{"compound": "TiNi2Al5", "system": "(100)-oriented film, thickness t ≈ 8 Å (ordered-cell indices), Pt substitution at the outermost Al sites", "method": "GGA-PBEsol", "density of states within about 0.2 eV of the Fermi level [states/eV per atom]": 0.782}
{"compound": "USiS", "space_group": "P4/nmm", "system": "(100) surface, 7.4 Å film", "method": "LDA", "density of states within about 0.2 eV of the Fermi level [states/eV per atom]": 1.944, "spin polarisation near the Fermi level [%]": 78.33, "largest spin moment on one atom [μB]": 1.720}
{"compound": "PdV2S2Se4", "space_group": "C2/m", "method": "rVV10", "density of states within about 0.2 eV of the Fermi level [states/eV per atom]": 0.294, "shear modulus (Hill average) [GPa]": 18.10, "Young's modulus (Hill average) [GPa]": 47.70, "Poisson's ratio (Hill average)": 0.318}
{"compound": "(100) ThOsSi3 surface", "space_group": "I4mm", "system": "10.5-Å-thick slab", "method": "HSE", "density of states within about 0.2 eV of the Fermi level [states/eV per atom]": 0.289}
{"compound": "Sc3SiSe2", "space_group": "Immm", "method": "LDA", "density of states within about 0.2 eV of the Fermi level [states/eV per atom]": 0.349}
{"compound": "Pd2AgCu3", "space_group": "P4/mmm", "system": "(101) surface, 11.4 Å film", "method": "HSE", "density of states within about 0.2 eV of the Fermi level [states/eV per atom]": 0.195}
{"compound": "Pd3Te2", "system": "(010) film, about 11 Å thick, with Se for the outermost Te", "method": "r²SCAN", "density of states within about 0.2 eV of the Fermi level [states/eV per atom]": 0.594}
{"compound": "HfIrSn", "system": "(110)-oriented film, ~9 Å thick, outermost Ir replaced by Pt", "method": "GGA-PBEsol", "density of states within about 0.2 eV of the Fermi level [states/eV per atom]": 0.973}
{"compound": "(10-10) Sr2PtIn6 surface", "space_group": "P-3m1", "system": "17.1-Å-thick slab", "method": "HSE", "remark": "doubtful", "density of states within about 0.2 eV of the Fermi level [states/eV per atom]": 0.448}
{"compound": "(010) ZrMoN2 surface", "space_group": "Pnma", "system": "4.5-Å-thick slab", "method": "LDA", "density of states within about 0.2 eV of the Fermi level [states/eV per atom]": 0.663}
{"compound": "UIr2Si2", "space_group": "P4/nmm", "experiment": "ordered moment = 0.1 μB (CaBe2Ge2 type, for U, neutron diffraction)", "method": "HSE", "remark": "not the ground state", "density of states within about 0.2 eV of the Fermi level [states/eV per atom]": 0.325, "spin polarisation near the Fermi level [%]": -18.57, "largest spin moment on one atom [μB]": 2.041}
{"compound": "(101) Rh4Pt5Zn surface", "space_group": "P4/mmm", "system": "8.1-Å-thick slab", "method": "GGA-PBEsol", "density of states within about 0.2 eV of the Fermi level [states/eV per atom]": 1.565}
{"compound": "(11-20) Mg4IrPtSi2 surface", "space_group": "P-6m2", "system": "6.3-Å-thick slab", "method": "r²SCAN", "density of states within about 0.2 eV of the Fermi level [states/eV per atom]": 0.405}
{"compound": "Ca2Rh", "space_group": "Fm-3m", "system": "(111) surface, 3.9 Å film", "method": "r²SCAN+D3(BJ)-ATM+SOC", "density of states within about 0.2 eV of the Fermi level [states/eV per atom]": 0.761}
{"compound": "(010) Ba2PtSi surface", "space_group": "Amm2", "system": "7.5-Å-thick slab", "method": "r²SCAN", "density of states within about 0.2 eV of the Fermi level [states/eV per atom]": 0.900}
{"compound": "NbPtCu", "system": "(11-20) film, about 9 Å thick, with Li for the outermost Cu", "method": "HSE", "density of states within about 0.2 eV of the Fermi level [states/eV per atom]": 0.725}
{"compound": "SrMgAg", "space_group": "P4/nmm", "method": "HSE", "density of states within about 0.2 eV of the Fermi level [states/eV per atom]": 0.580}
{"compound": "CePd2In", "space_group": "P63/mmc", "experiment": "ordered moment = 0.11 μB (for Ce, In NMR and NQR in the antiferromagnetic state)", "method": "mBEEF", "density of states within about 0.2 eV of the Fermi level [states/eV per atom]": 1.155, "spin polarisation near the Fermi level [%]": 55.61, "largest spin moment on one atom [μB]": 0.864}
{"compound": "Ni2GaSi", "space_group": "P4/mmm", "method": "HSE", "density of states within about 0.2 eV of the Fermi level [states/eV per atom]": 0.177, "mean Fermi velocity [10⁵ m/s]": 10.49}
{"compound": "Nb3MoRu", "space_group": "Cmcm", "method": "HSE", "density of states within about 0.2 eV of the Fermi level [states/eV per atom]": 0.303}
{"compound": "L21 Zr2TiAl", "method": "r²SCAN+D3(BJ)-ATM", "density of states within about 0.2 eV of the Fermi level [states/eV per atom]": 0.731, "mean Fermi velocity [10⁵ m/s]": 3.118, "spin polarisation near the Fermi level [%]": -30.22, "largest spin moment on one atom [μB]": 1.768}
{"compound": "(110) Sc3Zn4Al2 surface", "space_group": "C2/m", "system": "7.7-Å-thick slab", "method": "r²SCAN+D3(BJ)-ATM", "density of states within about 0.2 eV of the Fermi level [states/eV per atom]": 0.748}
{"compound": "(100) perovskite YRuO3 surface", "system": "11.6-Å-thick slab", "method": "GGA-PBEsol", "density of states within about 0.2 eV of the Fermi level [states/eV per atom]": 0.610, "largest spin moment on one atom [μB]": 0.000}
{"compound": "(100) ScAlGe surface", "space_group": "C2/m", "system": "12.3-Å-thick slab", "method": "r²SCAN", "density of states within about 0.2 eV of the Fermi level [states/eV per atom]": 0.539}
{"compound": "V2Mo5", "space_group": "C2/m", "system": "(001) surface, 20.4 Å film", "method": "HSE", "density of states within about 0.2 eV of the Fermi level [states/eV per atom]": 0.481}
{"compound": "(001) Hf3TiIn surface", "space_group": "Cmcm", "system": "6.5-Å-thick slab", "method": "GAM", "density of states within about 0.2 eV of the Fermi level [states/eV per atom]": 1.256}
{"compound": "UPtAl", "space_group": "P-62m", "experiment": "ordered moment = 1.18 μB (for U, 2 K, polarised neutron diffraction in 9.6 T)", "method": "r²SCAN", "density of states within about 0.2 eV of the Fermi level [states/eV per atom]": 1.017, "spin polarisation near the Fermi level [%]": 50.66, "largest spin moment on one atom [μB]": 2.242}
{"compound": "(110) MgSc2Zn surface", "space_group": "P4/mmm", "system": "7.0-Å-thick slab", "method": "HSE", "density of states within about 0.2 eV of the Fermi level [states/eV per atom]": 0.724}
{"compound": "Y5PtS4", "space_group": "I4/mmm", "method": "r²SCAN", "density of states within about 0.2 eV of the Fermi level [states/eV per atom]": 0.476}
{"compound": "(10-10) Sr6PtBi2 surface", "space_group": "P-62m", "system": "7.6-Å-thick slab", "method": "r²SCAN", "density of states within about 0.2 eV of the Fermi level [states/eV per atom]": 0.611}
{"compound": "HfAuAg", "system": "(110)-oriented film, ~8 Å thick, outermost Ag replaced by Cd", "method": "GGA-PBEsol", "density of states within about 0.2 eV of the Fermi level [states/eV per atom]": 0.669}
{"compound": "Pt5Al", "space_group": "P-62m", "method": "WC", "density of states within about 0.2 eV of the Fermi level [states/eV per atom]": 0.943}